Computed values

According to optB88-vdW, a neutral V vacancy (site 4 of 5) in V11Fe in C2/m (24-atom cell, Fe-rich) (remark: doubtful: it includes the strain energy of another functional's geometry) has an E_form of 2.81 eV.
At the r²SCAN level, Cd on the Sn site (Cd_Sn) in O₈SiSn₆ in I4̄m2 (1/12 substitution) shows a theoretical largest gap near EF of 0.921 eV and a theoretical ε(lowest unoccupied) − ε(highest occupied) of 0.921 eV.
According to HSE06, Sc substituting for Mo in CaMoO4 in C2/c (1 in 4) has a theoretical largest gap near EF of 2.234 eV, a theoretical ε(lowest unoccupied) − ε(highest occupied) of 0.662 eV, a M_tot per cell of 3 Bohr magnetons and a largest atomic spin magnetic moment of 0.801 Bohr magnetons. Experiment gives undoped CaMoO4 (tetragonal scheelite, I41/a) a band gap of 4.5 eV (single crystal, optical absorption).
At the HSE06+D3(BJ) level, a neutral vacancy on the I sublattice (V_I) in F₂ILa in R3̄m (supercell size: 32 atoms) shows a theoretical largest gap near EF of 2.832 eV, a theoretical ε(lowest unoccupied) − ε(highest occupied) of 1.323 eV, a M_tot per cell of 1 Bohr magnetons and a largest atomic spin magnetic moment of 0.063 Bohr magnetons.
According to HISS, the (010) surface of MnFe2Ni3 in Amm2 (3.4 Å film) has a theoretical bandgap energy of 0.00 eV.
At the EAM (force field) level, the (100) surface of Pd7Au3 in C2/m (14.0 Å film) shows a surface energy σ of 1.56 J m-2.
According to MACE-MPA-0+D3(BJ) (machine-learned potential), a neutral vacancy on the Se sublattice (V_Se) (site 1 of 2) in a sheet of I₂NbSe₂ (30-atom supercell, referenced to the pure elements) has an E_form of 0.68 eV.
At the LDA level, CoPt₂W in I4/mmm shows a net magnetization of 0.11 μB per atom.